Calculated properties

compound & space group & system & experiment & functional & remark & result \\
\hline
thallium gallium telluride (TlGaTe₂) & - & sheet, in-plane uniaxial ε = -0.75%, ⊥ shortest lattice translation & - & PBEsol & doubtful & electron affinity (EA) 4.07 eV \\
Rh₂WTi & P4/mmm & +1.6% (001) biaxial strain & - & PBE & - & average volume per atom 15.2 A^3/atom \\
VTiSiGe & Pm & - & - & PET-MAD-S 1.6 (machine-learned potential) & - & lowest optical-branch frequency at the BZ center (negative for an imaginary mode) 85.54 1/cm \\
WSnO₅ & Pm & - & - & PBEsol & doubtful & hole effective mass mh* harmonically averaged over directions 2.067 m₀ \\
KYSn2O6 & I-42m & - & - & MACE-MPA-0+D3(BJ) (machine-learned potential) & - & average volume per atom 13.0 A^3/atom \\
EuAg5 & P6/mmm & - & - & PBE & - & net spin moment 1.19 Bohr magnetons per atom \\
FeB-type CuY & - & - & CuY (Pm-3m): formation enthalpy -39 kJ/mol & MACE-MPA-0 (machine-learned potential) & - & enthalpy of formation -0.25 eV per atom \\
manganese aluminum (MnAl) & Pm3̄m & - & - & LDA & - & average volume per atom 12.0 A^3/atom \\
Al₂YScO₆ & P3̄m1 & - & - & PBE & - & ε(0) 17.6 \\
AlCuSSe & Cc & - & - & PBEsol & - & average volume per atom 19.7 A^3/atom \\
thallium chloride (TlCl) & Fm3̄m & - & TlCl (Pm-3m): bulk modulus 23.6 GPa & PBEsol+SOC & - & compression modulus 24 GPa \\
GaAlAu & F4̄3m & - & - & PBEsol & - & density of states N(E) averaged over approximately EF ± 0.2 eV 0.292 states/eV per atom; mean Fermi speed 11.53 10⁵ m/s; G_VRH 28.46 GPa; E_Hill 78.32 GPa; elastic stiffness c11 128.4 GPa; elastic stiffness c12 93.60 GPa \\
titanium dioxide (TiO₂) & Fd3̄m & +1.5% (001) biaxial strain & unstrained TiO2 (anatase, I41/amd): refractive index 2.6 (at 589 nm, single listed index); unstrained TiO2 (rutile, P42/mnm): electronic permittivity 7.3 (square of refractive index), size of the birefringence 0.287 (mean value) & LDA & - & lowest optical-branch frequency at the BZ center (negative for an imaginary mode) 44.61 1/cm; mean electronic dielectric constant ε∞ 3.255; directionally averaged long-wavelength refractive index 1.804; signed birefringence (nε − nω) -0.036 \\
ReMoS₃Se & P3m1 & +3% (0001) biaxial strain & - & LDA & - & density of states N(E) averaged over approximately EF ± 0.2 eV 0.573 states/eV per atom \\
AlYN₂ & R3̄m & - & - & MACE-MPA-0 (machine-learned potential) & - & average volume per atom 11.5 A^3/atom \\
ordered Ge₀.₅Si₀.₅O₂ & P4̄2₁m & - & - & HSEsol & - & calculated direct band gap 4.547 eV \\
ordered WSe₁.₅Te₀.₅ & P3m1 & - & - & PBE & doubtful: it includes the strain energy of another functional's geometry & enthalpy of formation -0.36 eV per atom \\
Ga₅CoY & P4/mmm & +4.5% (001) biaxial strain & - & PET-OMAD-S (machine-learned potential) & - & strain energy 32.76 meV atom⁻¹; mean in-plane stress σ∥ (positive = tensile) 6.192 GPa \\
chalcopyrite copper indium diselenide & I4̄2d & uniaxially strained by +2% along [001], zero transverse strain & - & PBE & - & ⟨dNN⟩ 2.514 Å; distance from selenium to the closest atom in its first coordination shell 2.462 Å; longest Se–neighbour distance in the first coordination sphere 2.671 Å \\
CuCaOSe & Pmmm & lattice fixed to that of CaCuOS & - & PBE+D4 & - & mean Fermi speed 6.175 10⁵ m/s \\
Hf₃CN₂ & P3̄m1 & uniaxially strained by +2% along [0001], zero transverse strain & - & optB88-vdW & - & density of states N(E) averaged over approximately EF ± 0.2 eV 0.264 states/eV per atom \\
ordered BaZr₀.₅Ti₀.₅O₃ & Fm3̄m & +1% (001) biaxial strain & unstrained BaZr0.5Ti0.5O3 (alloy, Pm-3m): band gap 3.3 eV (diffuse reflectance) & B3LYP & - & calculated VBM–CBM gap 4.15 eV \\
InCuNi & P3m1 & - & - & r2SCAN & - & density of states N(E) averaged over approximately EF ± 0.4 eV 0.488 states/eV per atom \\
theta-CuGa2 & P4/mmm & -2.25% biaxial strain in the (001) plane, other dimensions held & - & PBEsol & - & lowest optical-branch frequency at the BZ center (negative for an imaginary mode) 75.05 1/cm \\